Calculated properties

AsGaInN [R3m]
functional: GGA-PBEsol
volume: 19 Å³ per atom

AlO6TiY2 [Fm-3m]
functional: PET-OMat-S (machine-learned potential)
volume: 11 Å³ per atom

C5GeSi4Sn2 [Cm]
functional: optB86b-vdW
remark: doubtful: it includes the strain energy of another functional's geometry
energy of formation: 0.3 eV per atom

Mo3VS7Se [P3m1], -1% biaxial strain in the (0001) plane
functional: rev-vdW-DF2
volume: 18 Å³ per atom

GaIn2O6Sc [R3], -1.2% (0001) biaxial strain
functional: SevenNet-l3i5 (machine-learned potential)
volume: 12 Å³ per atom

MoS2Se2W [P-6m2], -2.4% (0001) biaxial strain
functional: rev-vdW-DF2
volume: 19 Å³ per atom

NbS4W [P-6m2]
functional: DFT-LDA
volume: 18 Å³ per atom

GeO8Si3 [P-4], biaxially strained by +1.5% in the (001) plane, cell otherwise fixed
functional: GGA-PBE
computed band gap: 5.2 eV

AlGaN5Sc3 [Imm2]
functional: GGA-PBE
lattice constant a: 3.091 Å
lattice constant b: 4.459 Å
lattice constant c: 15.34 Å
density: 4.737 g/cm³
mean distance to the nearest neighbour: 2.146 Å
shortest distance from Ga to its first shell of neighbours: 2.099 Å

C3Hf2Nb4 [C2/m]
functional: r²SCAN
energy of formation: -0.7 eV per atom

W4Mo3 [Fmmm], -0.5% biaxial strain in the (001) plane
functional: GGA-PBEsol
density of states within about 0.2 eV of the Fermi level: 0.537 states/eV per atom
energy relative to the unstrained cell: 1.436 meV/atom
mean in-plane stress, positive in tension: -2.698 GPa

Sc2InAlN4 [P2/m]
functional: DFT-LDA
mean electron mass: 0.49 electron masses

Ga2AlSb3 [Cm]
functional: GGA-PBE
energy of formation: -0.2 eV per atom

In3GaSb4 [Cm]
functional: vdW-DF-cx
computed band gap: 0.0 eV

GePdTi [P4/nmm]
functional: PET-OMat-S (machine-learned potential)
volume: 16 Å³ per atom
experiment: GePdTi (P-62m): volume 15.52 Å³/atom (293 K, diffraction)

CaCo2Li9 [P6/mmm]
functional: LAK
net moment: 0.3 μB per atom

BrInPSc [P4mm], using the InScPI cell parameters
functional: LAK
computed smallest direct gap: 0.179 eV

L10 CuNi [P4/mmm]
functional: MEAM (force field)
lowest optical phonon at the zone centre (negative if imaginary): 186.0 cm⁻¹

tetragonal platinum(II) sulfide
functional: GFN1-xTB (tight binding)
remark: doubtful: it relaxed to a cell whose proportions differ from the given one's by over 8%
lowest optical phonon at the zone centre (negative if imaginary): 75.98 cm⁻¹

In2CO [P-6m2]
functional: GGA-PBEsol
energy of formation: -0.1 eV per atom

CrO8Ta3 [Immm]
functional: GGA-PBE
density: 8.644 g/cm³
mean distance to the nearest neighbour: 2.011 Å
lattice constant a: 5.966 Å
lattice constant b: 6.768 Å
lattice constant c: 6.878 Å
mean distance from the Ta site to its 6 nearest neighbours: 2.041 Å

Au2MnS4Sn [I-42m]
functional: MACE-MPA-0 (machine-learned potential)
volume: 23 Å³ per atom

Cd3S4Zn [P-43m], -1% (001) biaxial strain
functional: Stillinger-Weber (force field)
lowest optical phonon at the zone centre (negative if imaginary): 130.4 cm⁻¹

Ba2AlTaO6 [P4/mmm], +3.6% shear strain between [100] and [001]
functional: GGA-PBE
remark: doubtful
mean electron mass: 0.43 electron masses